First-principles data

r2SCAN run on SrLaNi4P4 (P4/mmm) finished: D_calc = 5.92 g cm⁻³, ΔE vs. competing phases = 18 meV per atom, cohesive energy (E_coh) = 4.75 eV per atom, electronic DOS g(EF) = 0.62 per eV per atom
r2SCAN+D4 run on GeSiS4 (P-42c) finished: V/N = 22 Å³ per atom
r2SCAN, of the electrons alone run on ordered K0.5Li1.5Se (P-3m1) finished: birefringence magnitude = 0.043, RI = 2.004
r2SCAN+rVV10 run on tetraarsenic tetraselenide (P21/c) finished: formation energy = -0.1 eV per atom [experimental value: formation enthalpy = -154 kJ/mol (monoclinic, 298.15 K)]
r2SCAN+rVV10 with independent particles and r2SCAN+rVV10's gap, where absorption reaches 1 per μm run on β-LiAsSe2 (remark: by direct transitions alone, 0.15 eV above the indirect gap) finished: optical absorption edge taken at α = 1 μm⁻¹ = 0.93 eV
r2SCAN run on AgCrGeS4 (P2/m) finished: formation energy = -0.6 eV per atom
Boltzmann equation in PET-MAD (on a structure that the potential relaxed and DFT didn't) run on RuGe2 (C2/m), temperature: 300 finished: Tr(κL)/3 at room temperature (BTE, ML interatomic potential) = 7.40 W m-1 K-1, largest principal value of the lattice thermal conductivity tensor at room temperature (machine learning interatomic potential, phonon BTE) = 8.30 W m-1 K-1, min. principal κL (300 K, BTE, MLIP) = 6.10 W m-1 K-1, max/min LTC anisotropy at room temperature (MLIP-BTE) = 1.34, average isotopically pure lattice thermal conductivity at room temperature (BTE, machine-learning potential) = 7.80 W m-1 K-1, average phonon linewidth-to-frequency ratio at room temperature from the Boltzmann transport equation with a machine-learned interatomic potential = 1.1 %
r2SCAN run on Pb2YSbO6 (Fm-3m) finished: D_calc = 8.28 g cm⁻³, ΔE vs. competing phases = 66 meV per atom, cohesive energy (E_coh) = 4.95 eV per atom
r2SCAN run on Na2AgAsI6 (R-3) finished: V/N = 35 Å³ per atom
r2SCAN+rVV10, from the Fermi surface run on Nb8Pd (Fmmm) finished: average unscreened plasma frequency = 6.23 eV
r2SCAN+rVV10 run on BaMgHF3 (Cmc21) finished: V/N = 14 Å³ per atom
HSE06 run on BaZrN2 (P4/nmm) finished: theoretical smallest valence-to-conduction band separation at the same k-point = 2.04 eV [experimental value: smallest direct gap = 1.99 eV (298 K, diffuse reflectance)]
PET-MAD, quasi-harmonic to first order (on a structure that the potential relaxed and DFT didn't) run on Hf6RuAl2 (P-62m) finished: αL (directional avg., 300 K, ML potential) = 6.8 ppm/°C, mean αL (ML potential, 300–1000 K) = 7.0 ppm/°C, mean Grüneisen constant at room temperature using a machine-learned force field = 1.13, αa(300 K) from a machine-learned interatomic potential = 5.7 ppm/°C, linear thermal expansion coefficient along the b axis at room temperature from a machine-learned potential = 5.7 ppm/°C, αc (300 K, MLIP) = 9.0 ppm/°C
r2SCAN, Reuss's bound at 300 K run on BaTb2NiO5 (Immm) finished: Reuss bulk modulus KR at room temperature (r2SCAN) = 139.9 GPa
r2SCAN run on ScRhTe (F-43m), temperature: 300, carriers: electrons, doping: 19 finished: longitudinal modulus M passed to AMSET = 190 GPa
r2SCAN+rVV10 run on PdIBr (P21/c) finished: theoretical E_gap = 1.0 eV
HSE06 run on CuZnAs (F-43m) finished: theoretical E_gap = 0.3 eV
r2SCAN's bands with HSE06's correction to the gap (without spin-orbit coupling) run on Li3SbS4 (I-42m), temperature: 300, doping: 19 finished: theoretical band gap of the band structure used (negative for band overlap) = 3.39 eV
HSE06 run on LuAgSe2 (I41md) finished: theoretical smallest valence-to-conduction band separation at the same k-point = 2.78 eV
r2SCAN run on Ca2HfTiO6 (R3), non-spin-polarized finished: V/N = 12 Å³ per atom
HSE06, of the electrons alone, at long wavelengths run on KBiO2 (C2/c) finished: birefringence magnitude = 0.294, RI = 1.899
r2SCAN+D4 run on Hg2SCN (Cm) finished: D_calc = 6.83 g cm⁻³, ΔE vs. competing phases = 343 meV per atom
rev-vdW-DF2 run on Sn2SeS (Pmn21) finished: V/N = 26 Å³ per atom
r2SCAN, averaged at 300 K run on PbSi5O12 (C2/m) finished: average effective mass of holes = 1.48 m0
r2SCAN run on Bi2Ti3As2O12 (R3) finished: net magnetic moment μ = 0.0 Bohr magnetons per atom
GW (G0W0 from r2SCAN) run on Ba3WO5Cl2 (Amm2) finished: theoretical E_gap = 5.7 eV
time-dependent r2SCAN run on Os2PtBe (P4mm) finished: main EELS peak energy (TDDFT) = 30.2 eV
r2SCAN run on MgNi3B2 (P6222) finished: D_calc = 6.26 g cm⁻³, ΔE vs. competing phases = -118 meV per atom, cohesive energy (E_coh) = 5.07 eV per atom, electronic DOS g(EF) = 0.21 per eV per atom
G0W0 from r2SCAN (with r2SCAN's spin-orbit coupling added) run on chalcopyrite cadmium tin phosphide finished: theoretical Eg^dir (G0W0+SOC) = 1.17 eV, theoretical difference between the direct and fundamental band gaps (G0W0+SOC) = 0.00 eV
r2SCAN+rVV10 run on Sr2AuBi (I4/mmm) finished: V/N = 31 Å³ per atom
HSE06 run on CeTh2O4S2 (I4/mmm) finished: theoretical E_gap = 1.6 eV
r2SCAN with independent particles and LDA's gap, where absorption reaches 1 per μm run on Ba2ZnH6 (Fm-3m), gap: own, wavelength: 589, thickness: 500 (remark: by direct transitions alone, 0.26 eV above the indirect gap) finished: optical absorption edge taken at α = 1 μm⁻¹ = 1.65 eV